DFT results

| Formula | Space group | Case | Functional | Remark | Result | experimental value |
|---|---|---|---|---|---|---|
| NbRuCo2 | P4/mmm | on the lattice of VRuCo2 | LDA (VWN) | - | electronic DOS in a window of about ±0.2 eV centered on the Fermi energy 0.907 states/eV per atom; average Fermi velocity 3.734 10⁵ m/s; highest spin magnetic moment among all atomic sites 0.000 μB | - |
| TiPtAuCu | I-4m2 | - | PET-MAD-S 1.6 (machine-learned potential) | - | mean atomic volume 15 Å³ per atom | - |
| BeAl2Te3Se | P1 | +1.5% uniaxial strain along [100] | r²SCAN | - | longest Te bond length in the first coordination shell 2.649 Å; mean strain normal to the load axis -0.461 % | - |
| AuSbSn | F-43m | - | N12 | - | heat of formation -0.1 eV/atom | - |
| Zr3Cu4Si2 | P-62m | on the lattice of Zr3Cu4Ge2 | HISS | - | electronic DOS in a window of about ±0.2 eV centered on the Fermi energy 0.308 states/eV per atom | - |
| ordered Mg0.5Cd0.5S | P-4m2 | - | r²SCAN | - | mean atomic volume 24 Å³ per atom | - |
| CaCdAl8O14 | C2 | - | vdW-DF3-opt2 | - | calculated smallest direct gap 3.295 eV | - |
| CaZnSi | P63/mmc | - | optB88-vdW | - | electronic DOS in a window of about ±0.2 eV centered on the Fermi energy 0.240 states/eV per atom | - |
| cubic PbTiO3 | Pm-3m | - | HSE | - | softest optical mode frequency at q = 0 (negative if unstable) -181.8 cm-1 | - |
| NiCuAl | Amm2 | - | AM05 | - | electronic DOS in a window of about ±0.2 eV centered on the Fermi energy 0.364 states/eV per atom | - |
| InAl2GaBAs5 | Cm | +2% biaxial strain in the (001) plane | r²SCAN | - | mean atomic volume 22 Å³ per atom | - |
| ordered Mg0.5Cd0.5SnPAs | P1 | - | HSEsol | - | calculated band gap E_g 1.3 eV | - |
| RbCdYBr5Cl | P1 | -1% uniaxial strain along [001] | r²SCAN | without LO-TO splitting | highest phonon wavenumber at q = 0 (without LO–TO splitting) 248 cm-1 | - |
| Co4Ti3Al | Im-3m | - | r²SCAN | - | crystallographic density D_x 6.574 g/cm3; average nearest-neighbor distance ⟨d_NN⟩ 2.554 Å; unit-cell edge length a 5.899 Å; ⟨d_NN⟩ (Al site, 8-fold coordination) 2.554 Å | - |
| Zr2TaRh | P4/mmm | - | HSE | - | mean atomic volume 19 Å³ per atom | - |
| LaAgZn2Al | Imm2 | - | GGA-PBEsol | - | mean atomic volume 20 Å³ per atom | - |
| CoNiAg | I4mm | - | r²SCAN | without LO-TO splitting | highest phonon wavenumber at q = 0 (without LO–TO splitting) 258 cm-1 | - |
| MgHfO3 | Cmcm | - | r2SCAN+D3(BJ) | - | heat of formation -3.3 eV/atom | - |
| Ti2Ta3 | C2/m | - | GGA-PBEsol | - | electronic DOS in a window of about ±0.2 eV centered on the Fermi energy 1.647 states/eV per atom; shear modulus (VRH average) 48.69 GPa; E_VRH 133.0 GPa; ν_VRH 0.366; longitudinal acoustic velocity (polycrystalline average) 4.323 km/s; aggregate shear-wave velocity V_S 1.987 km/s | - |
| Ca2PF | Pmmn | +3% biaxial strain in the (001) plane, other dimensions held | GGA-PBEsol | - | strain-induced change in total energy 15.64 meV/atom; mean in-plane stress (negative in compression) 3.766 GPa | - |
| Ta5Mo | C2/m | - | GGA-PBEsol | - | calculated band gap E_g 0.0 eV | - |
| CuNiP | F-43m | - | GGA-PBEsol | - | mean atomic volume 12 Å³ per atom | - |
| hexagonal Na3Sb | P63/mmc | - | LDA (VWN) | - | calculated band gap E_g 0.4 eV | band gap 1.1 eV (hexagonal, Na3As type, n-type) |
| Mo4AlC2As | P-6m2 | - | HSE | doubtful: it includes the strain energy of another functional's geometry | heat of formation -0.1 eV/atom | - |
| MnFe2Si | Fm-3m | +1.6% biaxial strain in the (110) plane, other dimensions held | HSE | - | electronic DOS in a window of about ±0.2 eV centered on the Fermi energy 0.372 states/eV per atom; degree of spin polarisation around E_F -32.82 %; highest spin magnetic moment among all atomic sites 3.813 μB | - |
| HgIn4As4Te | R3m | - | r²SCAN | without LO-TO splitting | highest phonon wavenumber at q = 0 (without LO–TO splitting) 219 cm-1 | - |
| BaZnInGa2 | Imm2 | - | GGA-PBEsol | - | electronic DOS in a window of about ±0.2 eV centered on the Fermi energy 0.363 states/eV per atom; shear modulus (VRH average) 30.85 GPa; E_VRH 77.11 GPa; Drude plasma energy ħω_p averaged over directions 5.225 eV; directionally averaged resistivity–mean free path product 15.26 10⁻¹⁶ Ω m²; ν_VRH 0.249 | - |
| ordered Sn0.5Si0.5O2 | I-4 | - | GGA-PBEsol | - | calculated smallest direct gap 3.503 eV | - |
| MoNi3 | Pmmm | on the lattice of MoPt3 | r²SCAN | - | electronic DOS in a window of about ±0.2 eV centered on the Fermi energy 1.408 states/eV per atom; average Fermi velocity 2.450 10⁵ m/s; Drude plasma energy ħω_p averaged over directions 4.490 eV; directionally averaged resistivity–mean free path product 8.113 10⁻¹⁶ Ω m² | - |
| BeO | I4/m | - | MACE-MPA-0 (machine-learned potential) | - | mean atomic volume 8 Å³ per atom | BeO (P63mc): volume 6.90 Å³/atom (diffraction) |
| TiGe2O6 | P-31m | - | r²SCAN | - | heat of formation -2.3 eV/atom | - |
| Pd2AgGa | P4/mmm | - | PET-OMat-S (machine-learned potential) | - | second-order elastic constant C44 55.62 GPa; ν_VRH 0.351; longitudinal acoustic velocity (polycrystalline average) 4.135 km/s; aggregate shear-wave velocity V_S 1.983 km/s; Debye temperature derived from elastic moduli 265.1 K | - |